Ba2Au17 (space group R-3m) by r2SCAN meta-GGA => computed Eg 0.0 eV
PdIn15Se16S8 (space group P1) by HSE06 hybrid DFT => computed Eg 1.2 eV
ordered Hg0.5Cd0.5S (space group P-4m2) by an optimally tuned hybrid with spin-orbit coupling => computed Eg 1.4 eV
FePd5 (space group Cmmm) by r2SCAN meta-GGA => computed Eg 0.0 eV
LiIn (space group Fd-3m) by r2SCAN meta-GGA => computed Eg 0.0 eV
O3-NaScO2 (space group R-3m) by r2SCAN+rVV10 => computed Eg 4.6 eV
AlSbO3 (space group R-3) by HSE06 hybrid DFT => computed Eg 3.9 eV
KCd2Zn2P3 (space group R-3m) by HSE06 hybrid DFT => computed Eg 1.1 eV
Ag2HgSnTe2Se2 (space group C2), start: HSE06 by GW (G₀W₀@HSE06) => computed Eg 0.6 eV
Ag7PbCr8Hf8S32 (space group Fmm2) by HSE06 hybrid DFT => computed Eg 0.0 eV
ZnIn2SnP4 (space group I-4) by HSE06 hybrid DFT => computed Eg 1.5 eV
ZrIrCu (space group Cmcm) by r2SCAN meta-GGA => computed Eg 0.0 eV
alpha-GaO(OH) by QSGW => computed Eg 7.8 eV; vs measured: GaO(OH) (Pnma): band gap 4.9 eV (nanostructure, UV-vis absorption)
In2Se5 (space group Cc) by HSE06 hybrid DFT => computed Eg 1.9 eV
Tb3Cu2Ge4 (space group C2/m) by r2SCAN meta-GGA (remark: 4f levels left out) => computed Eg 0.0 eV
Cu4ScRh3(SO4)8 (space group C2/m) by HSE06 hybrid DFT => computed Eg 2.0 eV